Simulation summary

- antifluorite beryllium carbide: r²SCAN-L V/N 7 Å³/atom; vs measured: volume = 6.77 Å³/atom (diffraction)